crystal & space group & case & experimental value & method & calculated smallest direct gap [eV] \\
\hline
ordered ScTa0.5Nb0.5O4 & P2 & - & - & DFT-PBE & 3.745 \\
Cd7S5Se2 & R3m & - & - & DFT-PBEsol & 0.544 \\
ordered Na0.5Li0.5NbO3 & R3 & -2.4% axial strain along [0001] at fixed cross-section & - & DFT-r2SCAN & 3.752 \\
chalcopyrite silver aluminium telluride & - & - & band gap = 2.35 eV & PBE+SOC & 0.827 \\
ordered RbCsSe1.5S1.5 & Cm & - & - & PBE+D3(BJ) & 1.121 \\
ordered AlP0.5As0.5 & P-4m2 & - & - & PBE+D3(BJ) & 1.462 \\
ordered Al0.5In0.5As0.5Sb0.5 & Pmm2 & - & - & DFT-PBEsol & 0.177 \\
ordered SrHf0.5Zr0.5O3 & Fm-3m & at 10 gigapascals & - & DFT-PBE & 3.739 \\